Calculated properties

According to PBE+D3(BJ), zirconium trichloride (ZrCl3) (P63/mcm, hexagonal) has a mean atomic volume of 25.7 A^3/atom. Measurements on ZrCl3 (C2/m) find a volume of 40.84 Å³/atom (diffraction).

According to r²SCAN, Cu2InO4Sc (P-3m1, trigonal) has a Debye temperature derived from elastic moduli of 402.2 K.

At the r²SCAN level, C3GeSi4 (Amm2, orthorhombic) (+1% strain applied along the [001] axis) shows a longest Ge bond length in the first coordination shell of 2.227 Å and a mean lateral strain ε_lat of -0.234 %.

At the r2SCAN+rVV10 level, InSScSi (P3m1, trigonal) (remark: doubtful) shows an electronic DOS in a window of about ±0.2 eV centered on the Fermi energy of 0.155 states/eV per atom.

At the rSCAN level, HfTiN2 (P-6m2) (-3% biaxial strain in the (11-20) plane) (remark: doubtful) shows an average Fermi velocity of 4.462 10⁵ m/s.

According to GGA-PBE, SrH2 (Fm-3m) has a theoretical E_g of 0.85 eV.

According to vdW-DF, Co3GeSi2 (Cmmm, orthorhombic) has an electronic DOS in a window of about ±0.2 eV centered on the Fermi energy of 0.836 states/eV per atom, a spin polarization near the Fermi level of -49.30 % and a maximum site-projected spin moment of 0.529 μ_B.

At the GGA-PBEsol level, CuIn5Se8 (P-42m, tetragonal) (+2% biaxial strain parallel to (001)) shows an energy relative to the unstrained structure of 2.594 meV atom⁻¹ and a mean in-plane stress σ_∥ (positive = tensile) of 0.851 GPa.

At the GGA-PBEsol level, NbO8Ta2V (Cmmm, orthorhombic) shows a mean atomic volume of 11.4 A^3/atom.

At the SevenNet-l3i5 (machine-learned potential) level, Al2LaLuO6 (P-3m1, trigonal) shows an elastic stiffness coefficient c44 of 115.4 GPa.

According to GGA-PBEsol, 2H-silver cobalt oxide (P63/mmc, hexagonal) (+0.75% biaxial strain parallel to (0001)) has a min. optical phonon freq. at Γ (imag. as negative) of 43.78 cm^-1.

At the HSE level, a 2D sheet of O2S3SeTiZr (+4% in-plane biaxial strain) shows a theoretical min. direct gap of 2.106 eV.

At the PW91 level, K2NiO2 (I4/mmm, tetragonal) shows a net spin moment of 0.40 Bohr magnetons per atom.

According to r²SCAN, CGe6Sn (P3m1, trigonal) (+1% strain applied along the [0001] axis) has a unit-cell edge length a of 3.891 Å, a lattice parameter c of 12.98 Å, a ρ_calc of 5.529 g/cm^3, an average nearest-neighbor distance of 2.305 Å, a min. Ge–1NN distance of 2.007 Å and a longest Ge bond length in the first coordination shell of 2.689 Å.

According to WC, CrGe2Si2W (Amm2, orthorhombic) (+3% biaxial strain parallel to (001)) (remark: doubtful) has an electronic DOS in a window of about ±0.2 eV centered on the Fermi energy of 0.188 states/eV per atom.

According to MACE-MPA-0 (machine-learned potential), NaCl-type yttrium monoselenide (-3% biaxial strain parallel to (001)) has a min. optical phonon freq. at Γ (imag. as negative) of 161.7 cm^-1.

According to PBE+U, AlCoGd4 (F-43m, cubic) has a maximum site-projected spin moment of 7.060 μ_B.

According to PET-OMat-S (machine-learned potential), Al3P2As (C222) (+0.8% biaxial strain in the (001) plane) has an energy relative to the unstrained structure of 1.020 meV atom⁻¹ and a mean in-plane stress σ_∥ (positive = tensile) of 0.936 GPa.

According to GGA-PBE, HfTaN2 (P-6m2) has a mean atomic volume of 11.2 A^3/atom.

At the optB88-vdW level, BN2Sc (Cmm2, orthorhombic) shows a mean atomic volume of 13.3 A^3/atom.

At the PET-OMAD-S (machine-learned potential) level, hafnium oxide (HfO2) (P42/nmc, tetragonal) (P = 7.5 GPa) shows a mean atomic volume of 10.5 A^3/atom. As measured, HfO2 (P21/c) at ambient pressure has a volume of 11.53 Å³/atom (diffraction).

At the DFT-LDA level, MgMn2S4 (Fd-3m, cubic) (-3% strain applied along the [110] axis) shows a net spin moment of 0.57 Bohr magnetons per atom.

At the DFT-LDA level, Ga3STe2 (P-3m1, trigonal) (P3m1-type order, 17% pairs of dissimilar atoms) (remark: doubtful: it includes the strain energy of another functional's geometry) shows a ΔE relative to the P-3m1 ordered structure (33% unlike pairs) of -7.276 meV atom⁻¹.

At the PBE+D3(BJ) level, Sb3ScSe2Te4 (Pm, monoclinic) shows a theoretical min. direct gap of 0.624 eV.

According to MACE-MPA-0 (machine-learned potential), Co2GeNi2Si3 (Pm, monoclinic) (remark: without LO-TO splitting) has a maximum zone-center phonon frequency (no LO-TO splitting) of 374 cm^-1.

At the DFT-LDA level, AgGa3La (I-4m2, tetragonal) shows a mean atomic volume of 19.2 A^3/atom.

According to GGA-PBE, Fe6Pd5Pt (P4/mmm, tetragonal) (uniaxial ε_[100] = -2.4%, ε_⊥ = 0) (remark: doubtful) has an energy relative to the unstrained structure of 8.804 meV atom⁻¹.

At the vdW-DF2 level, tantalum diselenide (TaSe2) (R-3m, rhombohedral) (remark: without LO-TO splitting) shows a maximum zone-center phonon frequency (no LO-TO splitting) of 230 cm^-1.

According to PET-OMat-S (machine-learned potential), AsAuSr (P63/mmc, hexagonal) (+3% biaxial strain parallel to (10-10)) has a mean atomic volume of 26.6 A^3/atom.

At the WC level, a 2D sheet of HfO3Sn shows a theoretical E_g of 3.49 eV.

According to GGA-PBEsol, AlGaIn6N8 (Pm, monoclinic) (remark: doubtful: the gap is so narrow that the bands may be crossed or inverted) has a theoretical min. direct gap of 0.095 eV.

According to PET-OMat-S (machine-learned potential), CrGe3La (P63/mmc, hexagonal) (+3% strain applied along the [11-20] axis) has an energy relative to the unstrained structure of 8.070 meV atom⁻¹ and a uniaxial stress σ (positive in tension) of 4.198 GPa.